First-principles data

1. Sc2Se2Te (Immm, orthorhombic), +0.5% biaxial strain in the (100) plane: GW (G₀W₀@r²SCAN) calculated smallest direct gap 2.494 eV
2. zinc-blende cadmium monosulfide (F-43m, cubic), +1.5% shear strain between [110] and [001]: evGW@r²SCAN calculated smallest direct gap 2.456 eV [observed: unstrained CdS (sphalerite, F-43m): band gap 2.42 eV (298 K)]
3. α-NaFeO2-type SrHfN2 (R-3m): GGA-PBEsol calculated smallest direct gap 0.791 eV
4. Cs2HfCl4Br2 (C2/m), +2% biaxial strain in the (100) plane: vdW-DF3-opt1 calculated smallest direct gap 3.626 eV
5. YSc2AlN4 (Cmmm, orthorhombic), +2.4% biaxial strain in the (010) plane: v2-sregTM calculated smallest direct gap 0.392 eV
6. ordered CsSr0.5Ca0.5Br3 (Fm-3m, cubic): HSE06 hybrid DFT calculated smallest direct gap 5.460 eV
7. B-type scandium sesquioxide, -1.5% uniaxial strain along [001]: HISS calculated smallest direct gap 6.396 eV [observed: unstrained Sc2O3 (cubic, Ia-3): band gap 6.0 eV]
8. stannite copper cadmium tin sulphide: HSE06 hybrid DFT calculated smallest direct gap 1.189 eV [observed: band gap 1.38 eV (tetragonal)]
9. tricalcium dinitride (Ca3N2) (P-3m1, trigonal), -2.4% biaxial strain in the (10-10) plane: GW (G₀W₀@r²SCAN) calculated smallest direct gap 3.010 eV [observed: unstrained Ca3N2 (α, anti-bixbyite, Ia-3): band gap 1.55 eV]
10. scheelite-type barium molybdate(VI), -1.5% biaxial strain in the (001) plane: vdW-DF3-opt1 calculated smallest direct gap 4.060 eV [observed: unstrained BaMoO4 (I41/a): band gap 4.43 eV (Urbach fit of absorption edge)]
11. ordered Sc0.75Al0.25N (I4/mmm, tetragonal), at 2.5 GPa: HSE12s calculated smallest direct gap 1.558 eV
12. CaMg2H6 (P4/mmm, tetragonal), +2.4% biaxial strain in the (110) plane, other dimensions held: HSE06 hybrid DFT calculated smallest direct gap 3.488 eV
13. RbAu3Si (R3m, rhombohedral), +1.5% biaxial strain in the (11-20) plane, other dimensions held: HISS calculated smallest direct gap 0.314 eV, energy relative to the unstrained cell 4.507 meV/atom, mean in-plane stress, positive in tension 1.979 GPa
14. 4H-stannic sulfide (P63mc, hexagonal), +1.8% shear strain between [0001] and [1-100]: evGW0@r²SCAN calculated smallest direct gap 2.904 eV [observed: unstrained SnS2 (P-3m1): smallest direct gap 2.88 eV (optical measurement)]
15. LuAlTa2O8 (P2/m, monoclinic), on the lattice of ScAlTa2O8: r2SCAN meta-GGA calculated smallest direct gap 2.839 eV
16. Sc2O2Se (P-3m1, trigonal), -3% uniaxial strain along [0001]: LC-ωPBE calculated smallest direct gap 7.772 eV, energy relative to the unstrained cell 8.854 meV/atom, uniaxial stress, positive in tension -6.516 GPa
17. ordered MgSe0.5Te0.5 (I-42d, tetragonal), +2.4% biaxial strain in the (001) plane: PBE0-1/3+SOC calculated smallest direct gap 4.080 eV
18. InAl2P2Sb (Cm, monoclinic), +1.2% uniaxial strain along [100]: SOGGA11-X calculated smallest direct gap 3.411 eV
19. InAl3Ga3P4Sb3 (Cm, monoclinic), +1.5% biaxial strain in the (001) plane: DSH calculated smallest direct gap 1.038 eV
20. ordered Sn0.25Ge0.5Si0.25S2 (P-4, tetragonal), on the lattice of SnGe2SiSe8: HISS calculated smallest direct gap 4.155 eV
21. SnSTe (I212121, orthorhombic), -1% uniaxial strain along [100]: DD-RSH-CAM+SOC calculated smallest direct gap 2.201 eV
22. Ba2AgP (R3m, rhombohedral): sX-LDA calculated smallest direct gap 1.191 eV
23. LiTaIrIn (F-43m, cubic), on the lattice of LiTaIrAl: r2SCAN meta-GGA calculated smallest direct gap 1.705 eV
24. Ag2CdGeS4 (I-42m, tetragonal): B1WC calculated smallest direct gap 1.537 eV [observed: Ag2CdGeS4 (Pna21): band gap 2.32 eV (UV/vis/NIR diffuse reflectance)]